{"compound": "LiTlSe", "space_group": "P4/nmm", "method": "r²SCAN+rVV10", "total magnetic moment per atom [μB per atom]": 0.00}
{"compound": "SrMg2As2", "space_group": "P-3m1", "method": "HSE06, on the structure from r²SCAN+rVV10, of the electrons alone, at long wavelengths", "HSE06 refractive index": 2.736, "optical birefringence from the HSE06 hybrid functional": 0.022}
{"compound": "SnSeS", "space_group": "P2_1/m", "method": "DFT-r2SCAN", "Fröhlich αh": 1.31, "binding energy of the large hole polaron [meV]": 40.0, "mode-averaged longitudinal polar-optical phonon energy [meV]": 30, "high-frequency dielectric constant ε∞ used in the polaron model": 7.07, "static dielectric constant used in the polaron calculation": 13.6}
{"compound": "TaN", "space_group": "I41md", "method": "derived from r²SCAN and from harmonic phonons (PBEsol)", "PBEsol harmonic phonon heat capacity per unit volume at 298 K [MJ/(m³·K)]": 2.86}
{"compound": "Pd2AgAuH2", "space_group": "Cmmm", "method": "DFT-PBEsol", "ξ0 (clean limit) [nm]": 380, "λep⟨(ħω)²⟩ [meV²]": 1067, "relative width of the superconducting gap distribution on the Fermi surface [%]": 160, "London penetration depth λL in the clean limit [nm]": 41, "logarithmic average phonon frequency ω_log [meV]": 32.5}
{"compound": "calcium tungstate", "space_group": "P2/c", "method": "a learned potential, at 300 K with vibrations, on a structure that the potential relaxed and DFT didn't", "V(300 K) from an ML potential including phonons [Å³ per atom]": 12.76, "experiment": "CaWO4 (I41/a): volume 13.02 Å³/atom (298 K, diffraction)"}
{"compound": "LaBi3S6", "space_group": "P2_1/m", "method": "DFT-r2SCAN", "electronic part of the relative permittivity (εel)": 9.56}
{"compound": "PbPt2O4", "space_group": "Pnma", "method": "DFT-r2SCAN", "crystal density [g cm⁻³]": 10.58, "energy relative to competing phases [meV atom⁻¹]": 120, "cohesive energy of the solid [eV per atom]": 4.39}
{"compound": "LiHfRhPt", "space_group": "F-43m", "method": "DFT-PBEsol", "ΔEf [eV per atom]": -0.80}
{"compound": "WC-type rhenium monocarbide", "method": "DFT-r2SCAN", "ΔEf [eV per atom]": 0.19}
{"compound": "Ga2I3", "space_group": "R-3", "method": "r²SCAN+rVV10", "ΔEf [eV per atom]": -0.44}
{"compound": "CaRh3CdSn", "space_group": "P3m1", "method": "DFT-PBE", "ΔEf [eV per atom]": -0.40}